DFT results

[r²SCAN] LiEuH3 (space group Pm-3m): volume = 10 Å3/atom [experimental value: volume 10.87 Å³/atom (diffraction)]